crystal & symmetry & system & theory & result & experiment \\
\hline
Ba2IrO4 & I4/mmm, #139 & - & r2SCAN & a-axis lattice constant 4.011 Å; unit cell dimension c 13.35 Å & a = 4.03, c = 13.333 Å (K2NiF4-type layered perovskite, tetragonal) \\
InAl3N3As & P3m1, #156 & zinc substituting for indium (Zn_In), at a (0001) biaxial strain of +3% (ordered structure's axes), site fraction 1/4 & PBEsol & a-axis lattice constant 3.481 Å; unit cell dimension c 11.07 Å; average distance from the impurity site to the 4 nearest atoms 2.070 Å; volumetric strain based on volume per atom -1.449 % & - \\
CoPt2NiSi4 & Pm, #6 & aluminum substituting for nickel (Al_Ni), 1/4 substitution & r2SCAN & a-axis lattice constant 5.342 Å; lattice parameter b 3.459 Å; unit cell dimension c 5.867 Å; average distance from the impurity site to the 10 nearest atoms 2.593 Å; volumetric strain based on volume per atom 1.843 % & - \\
GeSb2Se2Te2 & R3m & - & rev-vdW-DF2 & a-axis lattice constant 4.146 Å; unit cell dimension c 40.18 Å; D_calc 6.075 g cm⁻³; mean distance to the closest neighbouring atom 2.883 Å; mean interlayer spacing ⟨d⟩ 13.39 Å & - \\
ordered InP0.25As0.75 & Amm2, #38 & lead substituting for indium (Pb_In) (next to 2 As and 2 P), 25% Pb substitution & PBEsol & a-axis lattice constant 4.336 Å; lattice parameter b 8.718 Å; unit cell dimension c 12.31 Å; average distance from the impurity site to the 4 nearest atoms 2.747 Å; volumetric strain based on volume per atom 5.683 % & - \\
SnSi2O6 & C222, #21 & - & PBEsol & a-axis lattice constant 5.216 Å; lattice parameter b 9.551 Å; unit cell dimension c 5.875 Å; D_calc 3.073 g cm⁻³; mean distance to the closest neighbouring atom 1.654 Å; average distance between Sn and its 4 nearest neighbours 1.928 Å & - \\
ordered GaTe0.75S0.25 & P3m1, #156 & iron substituting for gallium (Fe_Ga) (site 1 of 4), biaxial ε∥ = -2% on (0001), doping level 1/16 & PBE+D3(BJ) & a-axis lattice constant 3.895 Å; unit cell dimension c 16.46 Å; average distance from the impurity site to the 4 nearest atoms 2.518 Å; volumetric strain based on volume per atom -0.828 % & - \\
NaSbSSe & R3m, #160 & - & PBE & a-axis lattice constant 4.065 Å; unit cell dimension c 20.82 Å; D_calc 4.276 g cm⁻³; mean distance to the closest neighbouring atom 2.855 Å; smallest interatomic separation 2.808 Å & - \\